Simulation summary

With HSE06 hybrid DFT, we obtain for thallium(I) selenide in R-3m a calculated energy gap of 0.00 eV.
Calculations on MgSnVO3F3 in P21 with HSE06 hybrid DFT yield a calculated energy gap of 2.89 eV.
Calculations on Tl3PbZrTe4I in P21/c with r²SCAN+rVV10 yield a calculated energy gap of 0.63 eV.
With rev-vdW-DF2, we obtain for sulfur tetrafluoride in Fdd2 a calculated energy gap of 4.63 eV.
With r2SCAN meta-GGA, we obtain for BaAu12 in Fm-3c a calculated energy gap of 0.00 eV.
With HSE06 hybrid DFT, we obtain for MgZnGeO4 in P4122 a calculated energy gap of 4.73 eV.
Calculations on NdSbSe in Pnma with r²SCAN+rVV10 (remark: 4f levels left out) yield a calculated energy gap of 0.23 eV.
Calculations on Ga3AlP4 in P-43m with HSE06 hybrid DFT yield a calculated energy gap of 2.29 eV.
Calculations on silicon arsenide in R3m with HSE06 hybrid DFT yield a calculated energy gap of 0.93 eV. When SiAs (C2/m) is measured, the band gap is 1.45 eV (powder, diffuse reflectance).
Calculations on Ba3CeSe7 in Imm2 with HSE06 hybrid DFT yield a calculated energy gap of 1.75 eV.
With r2SCAN meta-GGA, we obtain for Re7Ir in Pmma a calculated energy gap of 0.00 eV.
With HSE06 hybrid DFT, we obtain for Ra2Pb in Fm-3m a calculated energy gap of 0.00 eV.